| compound | space group | theory | remark | E_form [eV per atom] | experimental value |
|---|---|---|---|---|---|
| SrNi2P2 | I4/mmm | r²SCAN | - | -0.9 | - |
| ZnSnBi2 | Fm-3m | HSE | doubtful: it includes the strain energy of another functional's geometry | 0.2 | - |
| LiHgPS4 | I-4 | GGA-PBEsol | - | -0.5 | - |
| ScSb | P2_13 | optB88-vdW | doubtful: it includes the strain energy of another functional's geometry | -0.8 | ScSb (Fm-3m): formation enthalpy -224 kJ/mol (298 K, direct synthesis calorimetry) |
| Co5B2 | C2/c | HSE | doubtful | -0.1 | - |
| BeHg3S2Se2 | R3m | r²SCAN | - | -0.3 | - |
| BaIn2O4 | R-3m | r2SCAN+D4 | - | -2.1 | - |
| Ti2Zr2CN3 | R-3m | r²SCAN | - | -1.7 | - |
| Sn5C3Si2 | Imm2 | PET-MAD-S 1.6 (machine-learned potential) | - | 1.0 | - |
| ZrRh | Cmmm | PET-MAD-S 1.6 (machine-learned potential) | - | -0.8 | - |
| ferroelectric LiNbO3 | - | GGA-PBEsol | - | -2.7 | formation enthalpy -1342 kJ/mol, or -2.782 eV/atom (rhombohedral, powder, 298 K, oxide melt solution calorimetry with thermochemical cycle) |
| IF3 | P-1 | r2SCAN+D3(BJ) | - | -1.5 | - |
| CdSn5Te6 | C2/m | BEEF-vdW | - | -0.3 | - |
| PtAg | Pmmn | RPA@r2SCAN | doubtful: it includes the strain energy of another functional's geometry | 0.0 | - |
| Sc2SbTe | Pmmn | OFR2 | doubtful: it includes the strain energy of another functional's geometry | -1.2 | - |
| Ni8AuAgSn2 | P3m1 | HSE | - | 0.0 | - |
| SnW3Se5Te3 | P3m1 | r2SCAN+rVV10 | - | -0.1 | - |
| Mg2Pb5S5Se2 | Cm | GGA-PBEsol | - | -0.8 | - |
| TaGe | Immm | GGA-PBEsol | - | -0.3 | - |
| La2CdSi2 | C2/m | GGA-PBEsol | - | -0.6 | - |
| Hf5Pd | Cmmm | r²SCAN | - | -0.2 | - |
| Ag5SbO4S | P4/nmm | TM | doubtful: it includes the strain energy of another functional's geometry | -0.4 | - |
| In3AlP2Sb2 | P-4m2 | mBEEF | - | -0.3 | - |
| Sr2NaO2I | R-3m | GGA-PBEsol | - | -2.1 | - |